* monoclinic In5S5Cl in P21/m, #11, ε_biax = +2.25% in the (001) plane: HSE06@PBE calculated lowest direct bandgap 1.932 eV
* GaP: PBE+SOC calculated lowest direct bandgap 1.566 eV; vs measured: smallest direct gap 2.78 eV (zincblende, 300 K)
* Ag2CO3 in P63/mmc: HSE06@PBE calculated lowest direct bandgap 2.428 eV
* Hf3SnS8, 2D sheet: optB86b-vdW (remark: doubtful: the gap is so narrow that the bands may be crossed or inverted) calculated lowest direct bandgap 0.099 eV
* YSc3Al4N8 in R-3m: LDA calculated lowest direct bandgap 0.625 eV
* orthorhombic SnF2Br2 in Cmmm, #65: LDA calculated lowest direct bandgap 1.112 eV
* NaCsClI in P4/mmm: r2SCAN+D3(BJ) calculated lowest direct bandgap 4.032 eV
* trigonal YScInN3 in P3m1, #156: revPBE calculated lowest direct bandgap 2.079 eV
* tetragonal CaMgF4 in P4/mmm, #123, ε_biax = -1% in the (100) plane: PW91 calculated lowest direct bandgap 6.326 eV
* GaInB2N4 in P2/m: PBE0@PBE calculated lowest direct bandgap 4.147 eV
* anatase-type ZrO2: optB88-vdW calculated lowest direct bandgap 4.135 eV; vs measured: ZrO2 (monoclinic, P21/c): smallest direct gap 5.3 eV (electron energy loss spectroscopy)
* tetragonal Sc3GaAlN5 in I4mm, #107, ε_biax = +1.5% in the (001) plane: PBE0 calculated lowest direct bandgap 2.162 eV
* tetragonal Li5Cl4Br in I4/mmm, #139, pressurized to 12 GPa: HSE03 calculated lowest direct bandgap 7.269 eV
* trigonal Al3P2As in P3m1, #156: HSE06+D3(BJ) calculated lowest direct bandgap 3.258 eV
* trigonal BaMg2Bi2 in P-3m1, #164, fixed BaMg2Sb2 cell: revPBE calculated lowest direct bandgap 0.702 eV
* SiGe3C4 in P-43m, -1% uniaxial strain along [001]: PBEsol calculated lowest direct bandgap 1.535 eV